First-principles data

Within r2SCAN, Al₂Ga₆N₅P₃ in Pm is found to have a calculated largest eigenvalue gap in the neighborhood of the Fermi level of 0.445 eV and a calculated highest occupied to lowest unoccupied eigenvalue gap of 0.445 eV.
VIn7Se8 in P-6m2 (close pair) was studied in r2SCAN0 (remark: doubtful), where its calculated largest eigenvalue gap in the neighborhood of the Fermi level equals 1.750 eV.
The point defect V_Sr⁰ in BiSrAsO₅ in P1̄ (32-atom simulation cell) was studied in HSE06, where its calculated largest eigenvalue gap in the neighborhood of the Fermi level equals 3.645 eV, its calculated highest occupied to lowest unoccupied eigenvalue gap equals 1.165 eV, its net μ_spin per cell equals 0.000 μ_B and its maximum site-projected spin moment equals 0.323 μ_B.
Within HSE06, the point defect Sc_Ta in Ta₂O₅ in Cmmm (sublattice concentration 1/12) (remark: doubtful: the moment doesn't fit the electron count, so bands are partly filled on this k-mesh) is found to have a calculated largest eigenvalue gap in the neighborhood of the Fermi level of 2.511 eV, a calculated highest occupied to lowest unoccupied eigenvalue gap of 0.000 eV, a net μ_spin per cell of 1.25 μ_B and a maximum site-projected spin moment of 0.552 μ_B. In the lab, Ta2O5 (phase not stated) shows a band gap of 4.0 eV (n-type).
Within GW (G₀W₀@PBEsol), Ru substituting for Mg in MgMoN2 in P63/mmc (1 in 8) is found to have a calculated largest eigenvalue gap in the neighborhood of the Fermi level of 0.888 eV and a calculated highest occupied to lowest unoccupied eigenvalue gap of 0.888 eV.
CrLi₅Cl₈ in Cmmm was studied in HSE06, where its calculated largest eigenvalue gap in the neighborhood of the Fermi level equals 4.203 eV, its calculated highest occupied to lowest unoccupied eigenvalue gap equals 4.203 eV and its maximum site-projected spin moment equals 2.967 μ_B.
The point defect Ni_Si in wurtz-stannite Cu₂MgSiS₄ (sublattice concentration 1/4) was studied in AM05, where its calculated largest eigenvalue gap in the neighborhood of the Fermi level equals 1.478 eV and its calculated highest occupied to lowest unoccupied eigenvalue gap equals 0.000 eV. Measurements on undoped Cu2MgSiS4 (Pmn21) find a band gap of 3.2 eV (powder, UV/Vis/NIR diffuse reflectance).
Within BLYP, Y₂C₃N₆ in C2/m is found to have a calculated largest eigenvalue gap in the neighborhood of the Fermi level of 2.501 eV and a calculated highest occupied to lowest unoccupied eigenvalue gap of 2.501 eV.